Calculated properties

Crystal, Space group, System, experimental value, Theory, Remark, Result
ordered Ge0.5Si0.5O2, "Cmmm, No. 65", "(100) face, thickness t = 15.3 Å", -, DFT (PBE), -, E_surf 1.01 J m⁻²
B19 WIr, Pmma, "(001) surface, 14.6 Å film", -, optB86b-vdW, -, DOS near EF (about ±0.2 eV) 0.806 states/eV per atom
ordered Hf0.5Zr0.5S2, "P-3m1, No. 164", -, -, optB88-vdW, -, theoretical largest energy gap near the Fermi level 0.766 eV; theoretical E_gap (HOMO-LUMO) 0.766 eV
ordered Zn0.5Cd0.5Te, "I-42d, No. 122", "(110) face, thickness t = 8.9 Å", -, DFT (PBE), -, ionization potential (IP) 5.23 eV
SnTlCsCl6, "F-43m, No. 216", -, -, DFT (PBEsol), -, maximum zone-centre vibrational frequency of the computational cell 296.7 1/cm
Ba2SrTi3O9, P-3m1, -, -, SevenNet-0 (machine-learned potential), -, G_Hill 97.85 GPa; E_Hill 244.2 GPa; maximum zone-centre vibrational frequency of the computational cell 730.8 1/cm; Poisson's ratio νH in the Hill approximation 0.248; polycrystalline longitudinal sound velocity 7.223 km s⁻¹; vt (polycrystal) 4.181 km s⁻¹
ordered In0.4Al0.6As0.8Sb0.2, "R3m, No. 160", "(11-20) face, thickness t = 8.4 Å", -, DFT (LDA), -, ionization potential (IP) 5.22 eV
ordered In0.5Ga0.25Al0.25Sb, "P3m1, No. 156", -, -, MACE-MPA-0 (machine-learned potential), -, elastic stiffness constant C44 18.82 GPa; Poisson's ratio νH in the Hill approximation 0.294; empirically estimated Vickers hardness 3.168 GPa; polycrystalline longitudinal sound velocity 3.744 km s⁻¹; vt (polycrystal) 2.022 km s⁻¹; Debye temperature from elastic wave velocities 209.7 K
Ga2In4P3As3, "Cm, No. 8", -, -, PET-MAD-S 1.6 (machine-learned potential), -, volume per atom 25.1 A^3/atom
In5N4As, Imm2, "(100) surface, 3.7 Å film", -, DFT (PBE), -, electron affinity χ 4.02 eV
CaLi2, I4/mmm, -, CaLi2 (P63/mmc): formation enthalpy -0.02798 eV/atom (solution calorimetry in liquid Al), DFT (PBE), doubtful: it includes the strain energy of another functional's geometry, E_form 0.01 eV/atom
HfSSe, "P3m1, No. 156", "Te incorporated on the S sublattice (Te(S)) (site 3 of 3), 1 of 12 replaced", -, r2SCAN+rVV10, doubtful: it includes the strain energy of another functional's geometry, energy of substitution 1.46 eV
NiPtSi2, "Pmn21, No. 31", -, -, DFT (PBEsol), -, DOS near EF (about ±0.2 eV) 0.269 states/eV per atom
cubic antiperovskite Ca3SiO, -, -, -, MACE-MPA-0 (machine-learned potential), -, polycrystalline longitudinal sound velocity 6.611 km s⁻¹; vt (polycrystal) 4.003 km s⁻¹; Debye temperature from elastic wave velocities 472.5 K
InAl2N3, Cmc21, "(110) surface, 9.8 Å film", -, DFT (r2SCAN), -, electron affinity χ 3.51 eV
ordered GaTe0.5Se0.5, "P-6m2, No. 187", -, -, PBE+D3, doubtful: it includes the strain energy of another functional's geometry, E_form -0.48 eV/atom
GaIn2P3, "P3m1, No. 156", "neutral P self-interstitial (P(i)), calculated in a cell of 24 atoms", -, B3LYP, doubtful, net magnetic moment of the simulation cell (spin only) 0.500 μB; highest spin moment of any atom 0.090 μB
AlCu4, "R-3m, No. 166", "(10-11) face, thickness t = 9.2 Å", -, PBE+D2, -, workfunction 4.25 eV
PtCo2Fe3, "P4/mmm, No. 123", "(110) face, thickness t = 5.9 Å", -, DFT (PBE), -, DOS near EF (about ±0.2 eV) 0.895 states/eV per atom; spin polarisation in the vicinity of the Fermi level -66.63 %; highest spin moment of any atom 2.994 μB
zinc-blende AlAs, F-43m, -, bulk modulus 78.1 GPa, r2SCAN+D3(BJ), -, bulk modulus B0 79 GPa
fcc nickel, -, "(001) face, thickness t = 7.0 Å", -, vdW-DF-cx, -, net spin moment 0.66 μB per atom
NiCo4Rh2, "Imm2, No. 44", "(100) face, thickness t = 6.5 Å", -, DFT (PBE), -, E_surf 2.22 J m⁻²
Ga5P2As3, I-4m2, "neutral As vacancy (site 1 of 2), 30-atom cell, from the pure elements", -, PBE+D3, doubtful: it includes the strain energy of another functional's geometry, formation enthalpy 3.29 eV
CoFe2, -, "(010) surface slab, thickness ≈ 8 Å, indexed as {110} in the underlying cubic cell", -, DFT (r2SCAN), -, net spin moment 2.44 μB per atom